Calculated properties

## elpasolite Cs2LiLuCl6
an estimate of Ce³⁺'s light (PBEsol ΔSCF and a learned potential's force constants) results
estimated Stokes shift of the Ce³⁺ emission: 0.11 eV
estimated bandwidth of each component of the Ce³⁺ emission doublet at 300 K: 131 meV